DFT results

tetragonal Pt₉CuZn₂ [#123] was studied in mTASK, where its density of states within about 0.4 eV of the Fermi level equals 0.694 states/eV per atom.
Within HSE06, the (100) surface of KMnF3 [P21/m] (8.8 Å film) (remark: not the ground state) is found to have an ionization energy of 5.53 eV.
A B substitutional on C (site 1 of 6) in trigonal Ta₂Mo₃CrC₆ [#156] (1/24 substitution) was studied in HISS, where its density of states within about 0.4 eV of the Fermi level equals 0.327 states/eV per atom.
rhombohedral CaYPS [#160] was studied in HSE06, where its lattice constant a equals 4.028 Å, its lattice constant c equals 19.87 Å, its density equals 3.426 g/cm³, its mean distance to the nearest neighbour equals 2.818 Å and its mean distance from P to its 6 nearest neighbours equals 2.822 Å.
A Cu substitutional on Be (site 1 of 2) in tetragonal Be₂SnSiP₄ [#82] (1/10 substitution) was studied in AM05, where its theoretical widest gap near the Fermi level equals 0.644 eV and its theoretical gap between filled and empty levels equals 0.000 eV.
A P substitutional on Te (next to 2 Cd and 2 Zn) in monoclinic CdZn₂SeTe₂ [#8] (1/12 substitution) was studied in MACE-MPA-0 (machine-learned potential), where its substitution energy equals 0.74 eV.
Within r²SCAN, orthorhombic Ru₃RhAl₄ [#69] is found to have a lattice constant a of 5.950 Å, a lattice constant b of 5.953 Å, a lattice constant c of 11.95 Å, a density of 8.067 g/cm³, a mean distance to the nearest neighbour of 2.575 Å and a mean distance from Rh to its 8 nearest neighbours of 2.583 Å.
BaCrS3 [P63/mmc] was studied in HSE06, where its theoretical band gap equals 0.00 eV.
orthorhombic GaAlAsSb(0 1 0) surface [#25] (10.5 Å slab) was studied in HSE06, where its ionization energy equals 5.09 eV.
Within HSE06, triclinic Ti₈Fe₃CoIn₄ [#1] is found to have a density of states within about 0.4 eV of the Fermi level of 0.530 states/eV per atom.
Within HISS+SOC, the (1 1 0) face of cubic Ba₂CaWO₆ (barium calcium tungsten oxide) [#225] (11.8 Å slab) is found to have a theoretical smallest direct gap of 4.584 eV. In the lab, bulk Ba2CaWO6 (I4/m) shows an optical gap of 3.6 eV (at room temperature, from the onset of optical absorption).
A neutral Ga interstitial in In7GaSe8 [P3m1] (48-atom cell, from the pure elements) was studied in SevenNet-l3i5+D3(BJ) (machine-learned potential), where its formation energy equals 0.54 eV.
Within MS-B86bl, V substituting for Si (site 2 of 3) in open-framework Si (Si24) [Cmcm] (1 in 36) is found to have a net spin moment of the cell of 1.001 μB and a largest spin moment on one atom of 1.227 μB.
orthorhombic MoCoNi₂Si₅(0 1 0) surface [#44] (5.7 Å slab) was studied in optPBE-vdW (remark: doubtful: it includes the strain energy of another functional's geometry), where its surface energy equals 1.61 J/m2.
Within r²SCAN, W3Mo4 [I4/mmm] is found to have a lattice constant a of 3.157 Å and a lattice constant c of 22.12 Å.
A Mo substitutional on Ti in B2 TiRu [#221] (1/16 substitution) was studied in r2SCAN+D3(BJ) (remark: doubtful), where its substitution energy equals 2.24 eV.